amorphous In-Ga-Zn oxide (In:Ga:Zn = 2:1:1), Zn atom (bonded to 4 O; 2.98 Å from the defect) at an O vacancy holding one H (charge +1; as H on metal; the missing O was bonded to 2 In and 1 Ga; nearest metals In at 2.1 Å, In at 2.4 Å, Zn at 2.6 Å, Ga at 2.7 Å and Zn at 3.1 Å) by r2SCAN (remark: such values missed their lab check; a learned potential made the glass) => zinc-67 quadrupolar coupling C_Q 25.8 MHz, quadrupolar asymmetry 0.69
dissociation of adsorbed CH3N(CH3)CHO into adsorbed CH3N(CH)CH3 and O on Cu(111) by RPBE//rev-vdW-DF2 => ETS relative to the gas-phase reactant 2.17 eV
additional silicon atom in the amorphous MoN matrix, relaxed from the largest voids, site-averaged by r2SCAN (remark: not checked against measurements; a learned potential made the glass) => solution energy relative to bulk Si -0.16 eV
titanium-doped o-Hf0.5Zr0.5O2 (Pbcn), dopant content 6.25% of cation sites, +3% biaxial strain relative to the polar phase's (111) plane, lowest-energy orientation for this phase, one Hf15Zr15Ti2O64 SQS cell by PBEsol (remark: not checked against measurements) => shortest pseudocubic lattice parameter 5.010 angstrom, second-longest pseudocubic lattice parameter 5.174 angstrom, pseudocubic long-axis length 5.561 angstrom
Si(110) surface with all other sites capped by H, band of the bend of SiH bonded to Si (mixed with the bend of SiH bonded to three Si; one mode per cell) at the reacting site after the step SiH3* → SiH* + H2(g) (at two bonded surface atoms (Si-SiH3 and Si-H)), A_cell = 1.3 nm² by PBEsol (remark: not checked against measurements; the product may have lower forms; rough, from few k-points) => infrared intensity per cell, sum of the two in-plane polarizations 170 km/mol
polar Pca2₁ Hf0.5Zr0.5O2 with cation-site fractions of 12.5% Gd and 12.5% Ta, stress-free, one SQS (Hf12Zr12Gd4Ta4O64), homogeneous switching, polar layers become spacers and spacers become polar by r2SCAN+rVV10 => mean distance moved by the anions relative to the cations 0.569 angstrom, effective charge of an anion over its travel -1.96 e
InGaZnO4 (P2/m), vacancy of Zn, Ga and Zn ordered in rows, charge -1, spin 1/2, about Cs symmetry, nucleus: Zn with 4 O at 1.96 to 2.02 Å, 4.39 Å from the atom with the most spin by HSE06 (remark: this charge is never the stable one) => ⁶⁷Zn quadrupolar coupling constant CQ 6.34 MHz, η_EFG 0.19, local spin population from Voronoi analysis 0.002 electrons, atomic s spin population ρs (PAW sphere) -0.001 electrons, d-orbital spin population in the atom's PAW sphere 0.002 electrons
H-terminated 4H-SiC(0001) (one H per surface Si atom), reaction Si-H* + MoOCl4 → Si-(MoOCl4·H)*, 0.98 nm² supercell, gas pressure 10 Pa by transition-state theory on optB88-vdW//r2SCAN+rVV10 (remark: r2SCAN+rVV10 missed its lab check on sticking probabilities; on the hexagonally stacked one of this polytype's two terraces) => log10 of the reverse rate constant in s⁻¹ at 250 °C -1.5
layer of N(CH3)2 adsorbed on the silicon-terminated (021) face of ZrSi2 (indexed with c < a < b), lateral cell area: 0.92 nm² by optB88-vdW//rev-vdW-DF2 (remark: not checked against measurements) => mean formation energy per adsorbate at 1.1 per nm², referenced to CH4(g), NH3(g) and H2(g) 0.42 eV, mean formation energy per adsorbate at 2.2 per nm², referenced to CH4(g), NH3(g) and H2(g) 0.81 eV, mean formation energy per adsorbate at 3.3 per nm², referenced to CH4(g), NH3(g) and H2(g) 0.94 eV, mean formation energy per adsorbate at 4.4 per nm², referenced to CH4(g), NH3(g) and H2(g) 1.07 eV, mean formation energy per adsorbate at 5.5 per nm², referenced to CH4(g), NH3(g) and H2(g) 1.30 eV
elementary step CH3CH2CH3* → CH3CHCH3* + H* on the Al-terminated (110) surface of γ-TiAl by harmonic transition-state theory on rev-vdW-DF2 (remark: this method missed its lab check on barriers) => decadic logarithm of the forward rate coefficient in s⁻¹ at 200 °C -2.0, decadic logarithm of the forward rate coefficient in s⁻¹ at 300 °C 0.4, decadic logarithm of the forward rate coefficient in s⁻¹ at 400 °C 2.1, log10 of the reverse rate constant in s⁻¹ at 300 °C, per site at unit coverages 2.2, log10 of the probability of reaction per surface impingement from the gas at 300 °C -12.6
gas-phase dissociative electron attachment e⁻ + MgH(NMe2) → Mg(NMe2) + H⁻ by PBE0-D3(BJ)//ωB97X-D3(BJ) (remark: not checked against measurements) => Eth (thermochemical, 0 K) 2.19 eV
D022 vanadium trialuminide (I4/mmm) by rev-vdW-DF2 => formation energy per atom -0.28 eV/atom [experiment: formation enthalpy -111 kJ/mol, or -0.288 eV per atom (at 298 K, by calorimetry)]
amorphous SiO2 surface at a coverage of 4.1 OH per nm², C atom (in C12H34N4Zr; bonded to 3 H and C; 5.1 Å above the adsorbate-free surface's top heavy atom) of reacted Zr(NEtMe)4 (turned into C12H34N4Zr (with H2 from the slab, on O)), surface concentration Γ = 0.69 nm⁻² by HSE06 ΔSCF on r2SCAN+rVV10 geometries (remark: not checked against measurements; one small patch, and a learned potential made the glass; the surface is metastable, as it has a lower form; other products may be lower) => core-level C 1s binding-energy shift (relative to C bonded to 3 H and C in gaseous Zr(NEtMe)4) 1.32 eV
oxidation of the Ge-Si bond in the SiGe cluster model GeH(SiH3)(OH)-SiH3 by aqueous peracetic acid, 3 more waters included explicitly, 1 mol dm⁻³ etchant, oxidation proceeds stepwise by PBE0-D3(BJ)/SMD//B3LYP-D4 (remark: this method missed its lab check) => free energy of the pre-reaction complex with respect to the isolated reactants at 25 °C 16.1 kJ mol⁻¹, ΔG of TS1 for Si-O bond formation at 25 °C with respect to the separate reactants 72.5 kJ mol⁻¹, Gibbs free energy of the intermediate (bond intact) relative to the separated reactants at 25 °C 55.2 kJ mol⁻¹, Gibbs energy of the second transition state relative to the separated reactants (Ge-O forms, Ge-Si breaks, O-O breaks and 2 H transfers, 25 °C) 63.3 kJ/mol, G_rel of the product complex (25 °C, reference: infinitely separated reactants) -413.7 kJ mol⁻¹
O_Si in δ-Ni2Si(100) (Ni termination, depth 3.5 Å), shortest axis b, longest axis c by rev-vdW-DF2 => z(O) − z(top atoms of clean surface) -3.29 angstrom, off-centre displacement of the oxygen atom 0.78 angstrom, shortest d(O–Ni) 1.93 angstrom, q_Bader(O) -0.95 e, maximum displacement of the host atoms 0.38 angstrom
amorphous Si3N4 with 4.3 NH2 and 4.3 NH per nm², reaction RuO4 → RuO4* (in which the surface's Si-N bond parts) at a full inhibitor layer of pivalic acid (bound by tBuCOOH + NH2* → C5H9O2* + NH3; 3.4 per nm²), 1.16 nm² cell by rev-vdW-DF2//r2SCAN+rVV10 (remark: not checked against measurements; a structure isn't fully relaxed; from a constrained structure, not a true saddle; its edge-sharing tetrahedra may be unusually reactive; its electronic state is in doubt; one patch of a glass that a learned potential made; other bonds change too; the slab has a lower form) => Ea from the adsorbed state 4.23 eV